{"compound": "Nb2O5 (niobia)", "space_group": "#59", "method": "PBE", "volume per atom [Å³/atom]": 14.5, "measured": "Nb2O5 (C2/c): volume 11.91 Å³/atom (diffraction)"}
{"compound": "InS", "space_group": "Fm-3m", "method": "r2SCAN", "volume per atom [Å³/atom]": 22.4, "measured": "InS (Pnnm): volume 23.29 Å³/atom (diffraction)"}
{"compound": "SiC", "space_group": "P-3m1", "method": "PBE", "volume per atom [Å³/atom]": 10.9, "measured": "SiC (24-layer polytype, R3m): volume 10.37 Å³/atom (diffraction)"}
{"compound": "GeSi3O8", "space_group": "#5", "method": "PBEsol", "volume per atom [Å³/atom]": 14.7}
{"compound": "InLi3O2", "space_group": "#64", "method": "LDA", "volume per atom [Å³/atom]": 12.7}
{"compound": "InGaScAlO6", "space_group": "#146", "method": "SevenNet-0 (machine-learned potential)", "volume per atom [Å³/atom]": 10.9}
{"compound": "TaV2CN2", "space_group": "#38", "method": "r2SCAN", "volume per atom [Å³/atom]": 9.6}
{"compound": "B11 TiAg", "space_group": "P4/nmm", "system": "+2.25% uniaxial strain along [001]", "method": "PET-MAD-S 1.6 (machine-learned potential)", "volume per atom [Å³/atom]": 17.3, "measured": "unstrained TiAg (P4/mmm): volume 17.17 Å³/atom (diffraction)"}
{"compound": "Rh (metallic rhodium)", "system": "at a pressure of 5 GPa", "method": "PBE", "volume per atom [Å³/atom]": 13.8, "measured": "Rh (Fm-3m) at ambient pressure: volume 13.75 Å³/atom (diffraction)"}
{"compound": "TaVSe5", "space_group": "#107", "system": "at a pressure of 3 GPa", "method": "MACE-MPA-0 (machine-learned potential)", "volume per atom [Å³/atom]": 34.9}
{"compound": "Hf3ZrO8", "space_group": "P-42m", "system": "-2% uniaxial strain along [001]", "method": "r2SCAN", "volume per atom [Å³/atom]": 11.0}
{"compound": "Si5GeSb8", "space_group": "#6", "system": "uniaxial strain ε = +3% along [100]", "method": "MACE-MPA-0 (machine-learned potential)", "volume per atom [Å³/atom]": 32.8}
{"compound": "tetragonal molybdenum digermanide", "system": "+0.5% isotropic strain within the (001) plane", "method": "PET-OMat-S (machine-learned potential)", "volume per atom [Å³/atom]": 15.5, "measured": "unstrained MoGe2 (Pnma): volume 15.65 Å³/atom (diffraction)"}
{"compound": "ZnI2O6", "space_group": "#4", "system": "-0.75% isotropic strain within the (001) plane", "method": "PET-MAD-S 1.6 (machine-learned potential)", "volume per atom [Å³/atom]": 14.4}
{"compound": "ZrWO2", "space_group": "#174", "method": "PBE", "volume per atom [Å³/atom]": 12.1}
{"compound": "As3Sb", "space_group": "#6", "system": "at a pressure of 1 GPa", "method": "PET-OMAD-S+D3(BJ) (machine-learned potential)", "volume per atom [Å³/atom]": 21.6}